Computed values

1. LaMoSb3 [Pbcm]: r²SCAN density of states N(E) averaged over approximately E$_{F}$ ± 0.4 eV 0.542 states/eV per atom
2. MoSe$_{8}$TiW$_{2}$ [Pmm2], +2% equibiaxial strain in (010): LDA density of states N(E) averaged over approximately E$_{F}$ ± 0.4 eV 0.321 states/eV per atom
3. Hf$_{6}$N$_{7}$Zr [C2/m]: GGA-PBE density of states N(E) averaged over approximately E$_{F}$ ± 0.4 eV 0.315 states/eV per atom
4. Hf2TiWSi8 [C222], +2.25% shear strain between [001] and [100]: GGA-PBEsol density of states N(E) averaged over approximately E$_{F}$ ± 0.4 eV 0.305 states/eV per atom
5. CuHf$_{5}$Sn$_{3}$ [P6$_{3}$/mcm]: SCAN density of states N(E) averaged over approximately E$_{F}$ ± 0.4 eV 0.673 states/eV per atom
6. La2ScAl3S9 [Cmmm], at 6 GPa: GGA-PBE density of states N(E) averaged over approximately E$_{F}$ ± 0.4 eV 0.079 states/eV per atom
7. AgAl$_{5}$ [Pmmn], under an applied pressure of 1.5 GPa: WC density of states N(E) averaged over approximately E$_{F}$ ± 0.4 eV 0.396 states/eV per atom
8. Ag$_{2}$LiSn [P4$_{2}$/mmc]: PBE+D3 density of states N(E) averaged over approximately E$_{F}$ ± 0.4 eV 0.245 states/eV per atom
9. L10 NiPt, collinear AFM, moments changing sign from one (110) plane to the next: RPBE density of states N(E) averaged over approximately E$_{F}$ ± 0.4 eV 1.681 states/eV per atom, maximum site-projected spin moment 0.617 Bohr magnetons, total energy relative to the FM-initialised calculation 42.67 meV per Ni atom; vs experimental value: Ni0.5Pt0.5 (alloy, Fm-3m): ordered moment = 0.28 μB (for Ni, magnetic diffuse neutron scattering)
10. CNNbZr [P4mm], P4mm ordered phase, 17% dissimilar pairs: r²SCAN+D3(BJ)-ATM density of states N(E) averaged over approximately E$_{F}$ ± 0.4 eV 0.364 states/eV per atom
11. CdCoO$_{2}$ [Pmc2$_{1}$], ferromagnetic order: r²SCAN density of states N(E) averaged over approximately E$_{F}$ ± 0.4 eV 0.161 states/eV per atom, electron spin polarization in an energy window around E$_{F}$ -75.26 %, maximum site-projected spin moment 2.640 Bohr magnetons
12. PtSe$_{2}$Te$_{2}$Ti [P3m1], +0.75% equibiaxial strain in (0001): PBE+D3(BJ) (remark: doubtful: the average over energy may be far from the value at the Fermi level itself, and can even change the other way) density of states N(E) averaged over approximately E$_{F}$ ± 0.4 eV 0.414 states/eV per atom
13. C$_{5}$GeSi$_{6}$ [Cm], +1% equibiaxial strain in (001): GGA-PBE density of states N(E) averaged over approximately E$_{F}$ ± 0.4 eV 0.097 states/eV per atom, total energy per atom referenced to zero strain 2.902 meV per atom, average in-plane normal stress (+ tensile, − compressive) 4.009 GPa
14. Pt$_{7}$Si$_{4}$ [Imm2], +1% equibiaxial strain in (100): WC density of states N(E) averaged over approximately E$_{F}$ ± 0.4 eV 0.323 states/eV per atom
15. orthorhombic triiron boride: GGA-PBEsol density of states N(E) averaged over approximately E$_{F}$ ± 0.4 eV 1.017 states/eV per atom, electron spin polarization in an energy window around E$_{F}$ 7.13 %, maximum site-projected spin moment 2.073 Bohr magnetons
16. FeIn$_{4}$MnO$_{8}$ [F$\bar{4}$3m], +2% equibiaxial strain in (001): PW91 (remark: not the ground state; doubtful) density of states N(E) averaged over approximately E$_{F}$ ± 0.4 eV 0.225 states/eV per atom, electron spin polarization in an energy window around E$_{F}$ -89.98 %